{"compound": "orthorhombic Ba1 O1 S1 Zn1", "space_group": "Cmcm, No. 63", "system": "uniaxially strained by -1% along [100]", "method": "PBEsol", "calculated E_gap [eV]": 2.2, "experiment": "unstrained Ba1 O1 S1 Zn1 (Cmcm): band gap = 3.9 eV (powder, diffuse reflectance)"}